Computed values

Task: estimate the rSCAN result for HgCd2ZnS4 [P-42m] (remark: doubtful: it includes the strain energy of another functional's geometry).
Answer: formation enthalpy -0.71 eV per atom

Q: What does r2SCAN give for GaAgSc [P-6m2]?
A: The formation enthalpy is -0.48 eV per atom.

Q: What does PET-MAD-S 1.6 (machine-learned potential) give for Na2Al2STeSe2 [C2]?
A: The isotropic shear modulus μ (Hill approximation) is 10.17 GPa, the Young's modulus (Voigt–Reuss–Hill average) is 27.40 GPa, the ν_VRH is 0.347, the polycrystalline P-wave velocity is 3.672 km s⁻¹, the polycrystalline shear wave velocity is 1.777 km s⁻¹ and the Debye characteristic temperature from elastic data is 198.4 K.

Task: estimate the r2SCAN result for V3PtN [Pm-3m].
Answer: density of states within about 0.2 eV of the Fermi energy 0.875 states/eV per atom, intraband plasma frequency ωp (isotropic average) 4.613 eV and orientationally averaged ρλ figure of merit 7.744 10⁻¹⁶ Ω m²

Task: estimate the LDA result for TiSeTe [F-43m] (using the HfSeTe cell parameters).
Answer: density of states within about 0.4 eV of the Fermi energy 0.592 states/eV per atom

Task: estimate the r2SCAN result for K3Ta2SbO9 [P-3m1].
Answer: calculated smallest direct gap 3.740 eV

Q: What does r2SCAN give for ZrIn2ZnN4 [I-4] (using the ZnSc2ZrN4 cell parameters)?
A: The calculated band gap is 1.74 eV.

Task: estimate the PBEsol result for NaPtO6I [P312].
Answer: C13 21.64 GPa, C33 43.76 GPa, C44 16.67 GPa, ν_VRH 0.278, polycrystalline P-wave velocity 4.144 km s⁻¹ and polycrystalline shear wave velocity 2.296 km s⁻¹

Task: estimate the PET-OMat-S (machine-learned potential) result for Nb2CN [Pmma].
Answer: formation enthalpy -0.77 eV per atom

Q: What does MN12-SX give for calcite calcium carbonate [R-3c] (biaxially strained by +1.5% in the (10-10) plane)?
A: The calculated smallest direct gap is 7.292 eV.

Task: estimate the HSE06 result for Au5AgAl [P4/mmm].
Answer: calculated band gap 0.00 eV

Q: What does r2SCAN give for Zn3Be3S5Se [P3m1] (+2% biaxial strain parallel to (0001), zero out-of-plane strain)?
A: The frequency of the lowest Γ-point optical mode (negative values denote imaginary frequencies) is 47.82 cm⁻¹, the mean electronic dielectric constant ε∞ is 5.274, the long-wavelength index of refraction (isotropic average) is 2.296 and the refractive index difference ne − no is 0.010.

Q: What does PBEsol give for Ir3Mg [Imm2] (under an applied pressure of 12 GPa)?
A: The frequency of the lowest Γ-point optical mode (negative values denote imaginary frequencies) is 125.9 cm⁻¹.

Task: estimate the PET-OMAD-S+D3(BJ) (machine-learned potential) result for CdMgZn3S2Te3 [Cm].
Answer: isotropic shear modulus μ (Hill approximation) 20.30 GPa, Young's modulus (Voigt–Reuss–Hill average) 54.37 GPa, largest normal-mode wavenumber at the simulation cell's Brillouin-zone center 351.0 cm⁻¹, mixing enthalpy with respect to Cm CdZn4S2Te3 and Cm CdMg4S2Te3 -25.00 meV atom⁻¹, ν_VRH 0.339 and polycrystalline P-wave velocity 4.033 km s⁻¹

Task: estimate the WC result for AgYSeS [Cm] (remark: doubtful: it includes the strain energy of another functional's geometry).
Answer: mixing enthalpy with respect to C2/m YAgS2 and C2/m YAgSe2 8.077 meV atom⁻¹

Q: What does PBEsol give for PbGa2Te4 [C2/m]?
A: The formation enthalpy is -0.19 eV per atom.

Q: What does r2SCAN give for Hf2NbCN [R3m]?
A: The mass density is 11.52 g/cm³, the avg. NN distance rNN is 2.251 Å, the unit-cell edge length a is 3.209 Å, the c lattice constant is 23.08 Å and the Nb-site bond length averaged over the 3 nearest neighbours is 2.222 Å.

Q: What does HSE06 give for Ag2SbAlTe4 [I-4] (remark: doubtful: the cell is unstable against strain in DFT)?
A: The C11 is 47.30 GPa, the C12 is 34.18 GPa, the C13 is 34.79 GPa, the C33 is 49.17 GPa and the C44 is -18.24 GPa.

Task: estimate the PBEsol result for InCuPdHf [F-43m] (+4.5% biaxial strain parallel to (110), zero out-of-plane strain) (remark: without LO-TO splitting).
Answer: maximum zone-center phonon frequency (no LO-TO splitting) 144 cm⁻¹

Task: estimate the PBEsol result for SnGaTi4 [P-6m2] (biaxially strained by -3% in the (11-20) plane).
Answer: atomic volume 16.0 Å³ per atom

Task: estimate the PBEsol result for ZnNa2O2 [Ibam] (remark: without LO-TO splitting).
Answer: maximum zone-center phonon frequency (no LO-TO splitting) 505 cm⁻¹

Task: estimate the PBEsol result for AlInPAs [P3m1] ([1-100], [0001] shear strain component = +1.5%) (remark: doubtful).
Answer: static dielectric constant κ 12.7

Q: What does HISS give for Pt2Si [I4/mmm] (+3.6% shear strain between [110] and [001])?
A: The frequency of the lowest Γ-point optical mode (negative values denote imaginary frequencies) is 146.3 cm⁻¹.

Task: estimate the PBEsol result for Ba2Bi3 [Immm].
Answer: atomic volume 37.5 Å³ per atom
Experiment gives it a volume of 38.43 Å³/atom (293 K, diffraction).